Computed values

1. CaSrS2 [P4/mmm], (001) plane strained biaxially by -1.5%: GGA-PBEsol computed minimum direct energy gap 2.141 eV
2. Al5As2Sb3 [R-3m], (11-20) plane strained biaxially by -2%: r2SCAN meta-GGA min. optical phonon freq. at Γ (imag. as negative) 46.93 cm-1
3. PdOsSb [F-43m]: r2SCAN+SOC heat of formation 0.3 eV/atom
4. CdPbNa2Cl6 [R3], uniaxial strain ε = +1% along [1-100]: HSE12 computed minimum direct energy gap 5.143 eV
5. Ga2Zn2O5 [R3m]: DFT-LDA effective mass of electrons 0.21 mₑ
6. Sr3CaS4 [P4/mmm]: GW (G0W0@HSE06) computed energy band gap 4.4 eV
7. half-Heusler PtTiGe [F-43m], under an applied pressure of 6 GPa: MS2 V/N 17 Å^3/atom
8. AlGa3N4 [P-43m], uniaxial strain ε = -0.8% along [001]: r2SCAN meta-GGA computed minimum direct energy gap 2.775 eV [experiment: AlGa3N4 (alloy, P63mc): band gap = 3.95 eV (film, 106 nm, 300 K, spectroscopic ellipsometry)]
9. scheelite-type yttrium vanadate: HSE06 hybrid DFT heat of formation -3.1 eV/atom
10. CsNaK2I4 [P2/m]: r2SCAN meta-GGA (remark: without LO-TO splitting) top zone-centre optical mode 129 cm-1
11. AlRhZnTa [F-43m]: GGA-PBEsol heat of formation -0.3 eV/atom
12. LiMgPdSn-type CoFeVSi: MACE-MPA-0 (machine-learned potential) min. optical phonon freq. at Γ (imag. as negative) 200.1 cm-1
13. NbSr2O4 [I4/mmm], uniaxial strain ε = +1% along [110]: GGA-PBEsol (remark: without LO-TO splitting) top zone-centre optical mode 629 cm-1
14. Cd4LaCa3Si4 [C2/m]: MACE-MPA-0 (machine-learned potential) (remark: doubtful: it relaxed to a cell whose proportions differ from the given one's by over 8%) V/N 23 Å^3/atom
15. MgPbSSe [C2/m]: optB88-vdW heat of formation -1.1 eV/atom
16. Sc4Gd [I4/mmm]: PBEsol+SOC (remark: not the ground state) magnetic moment per atom 1.4 μ_B/atom
17. Zn3BeSeS3 [Pmm2]: HSE06 hybrid DFT heat of formation -1.0 eV/atom
18. ZnHg2SeTe2 [Imm2], uniaxial strain ε = -1.2% along [100]: GGA-PBEsol V/N 30 Å^3/atom
19. Mg2STe [I-42d]: r2SCAN0 computed minimum direct energy gap 4.414 eV
20. TaRuN [P4/nmm]: GGA-PBEsol electronic density of states near the Fermi level (within about 0.4 eV) 0.666 states/eV per atom, maximum zone-centre phonon frequency ω_max of the modelled cell 591.8 cm-1
21. CrB-type VB [Cmcm], -2.4% uniaxial strain along [010], other dimensions held: HISS electronic density of states near the Fermi level (within about 0.2 eV) 0.182 states/eV per atom, mean Fermi velocity ⟨vF⟩ 4.887 10⁵ m/s, E_strain 12.82 meV/atom, σ (uniaxial, tension positive) -20.38 GPa
22. ZnBeSi2Sb4 [I-4]: PET-MAD-S 1.6 (machine-learned potential) heat of formation 0.0 eV/atom
23. HgSn2MgTe4 [P2/m]: PET-OMat-S (machine-learned potential) (remark: without LO-TO splitting) top zone-centre optical mode 175 cm-1
24. NbTaLi2O6 [Amm2], (001) plane strained biaxially by -0.5%: vdW-DF2 E_strain 0.305 meV/atom, average in-plane stress (tensile positive) -0.665 GPa